DFT results

r2SCAN+rVV10 predicts that PON [P-1] has a theoretical smallest direct band-gap energy Eg,dir of 6.28 eV. r2SCAN predicts that BaCrIr5P2 [P4/mmm] has a cell volume per atom of 17.0 Å³ per atom. r2SCAN+U gives SrMo2O4 [P2_1/m] a cell volume per atom of 14.5 Å³ per atom. r2SCAN gives CrNiP4 [P2_12_12] (without spin polarization) a shear modulus G of 111 GPa and a modulus of elasticity of 268 GPa. r2SCAN predicts that Zr6Co22Al [Fm-3m] has a net magnetic moment μ of 1.04 μB/atom. HSE06 predicts that TlGdMg2O5 [Cmcm] has a theoretical smallest direct band-gap energy Eg,dir of 3.32 eV. r2SCAN predicts that Pr5Si3O12N [Pm] has an E_form of -3.37 eV per atom. r2SCAN predicts that BaBe2(BO3)2 [C2/m] has a cell volume per atom of 11.0 Å³ per atom. As measured, BaBe2(BO3)2 (Fddd) has a volume of 10.89 Å³/atom (diffraction).